Simulation summary

At the r²SCAN level, Ir2Zn3Sn5 (P-3) shows a magnetic moment per atom of 0.0 μ_B/atom.
According to r²SCAN+rVV10, MgPdBi2 (Cmce) has a magnetic moment per atom of 0.0 μ_B/atom.
At the PBEsol level, NaFe4N4 (I4/m) shows a magnetic moment per atom of 0.0 μ_B/atom.
At the r²SCAN level, Co2Zr2TaN5 (P-1) shows a magnetic moment per atom of 0.0 μ_B/atom.
At the r²SCAN level, Ba3La2Sb4 (I4/mmm) (remark: the magnetic order is undecided) shows a magnetic moment per atom of 0.1 μ_B/atom.
According to r²SCAN, Cs3AgI2 (Cmcm) has a magnetic moment per atom of 0.0 μ_B/atom.
According to r²SCAN, BeO (I41md) has a magnetic moment per atom of 0.0 μ_B/atom.
At the r²SCAN+rVV10 level, Fr4CuGaTe4 (I222) shows a magnetic moment per atom of 0.0 μ_B/atom.
At the r²SCAN level, Mn2MoO5 (I41/amd) shows a magnetic moment per atom of 0.0 μ_B/atom.
According to r²SCAN, CrGa4Ge (I4/m) has a magnetic moment per atom of 0.0 μ_B/atom.
According to r²SCAN, CrFeCoAl (P4/nmm) has a magnetic moment per atom of 0.3 μ_B/atom. Measurements on CrFeCoAl (alloy, Pm-3m) find a saturation moment per atom of 0.5 μB (SQUID magnetometry at 8 K).
At the PBE0 level, FeGa3O6 (P-6m2) shows a magnetic moment per atom of 0.0 μ_B/atom.